HSEsol predicts that cesium magnesium bromide in P6₃/mmc, No. 194 has a volume per atom of 32 Å^3/atom.

r2SCAN+rVV10 gives ordered FeI₀.₅Br₁.₅ in Pm, No. 6 a volume per atom of 27 Å^3/atom.

r2SCAN gives Sc₃BeAl₃Si₂ in P6̄2m, No. 189 a net magnetic moment μ of 0.0 Bohr magnetons per atom.

r2SCAN+U+rVV10 predicts that MoCl2 in C2/m has a volume per atom of 24 Å^3/atom. When MoCl2 (Cmce) is measured, the volume is 24.79 Å³/atom (diffraction).

r2SCAN gives Sm₂Pt₂Ag in P4/mbm, No. 127 (element: H) an average binding energy per inserted H atom of 0.12 eV.

r2SCAN gives NaGaSi₂O₆ in P2, No. 3 (non-spin-polarized) a density ρ of 2.84 g cm⁻³ and an atomization energy per atom of 5.67 eV atom⁻¹.

r2SCAN+rVV10 gives NbKrIBr₄ in P1̄, No. 2 a density ρ of 4.34 g cm⁻³, an E_hull (compound itself excluded from the hull) of 12 meV per atom and an atomization energy per atom of 2.81 eV atom⁻¹.

r2SCAN+rVV10 gives CsCoSe₂ in Immm, No. 71 a formation energy per atom of -0.8 eV atom⁻¹.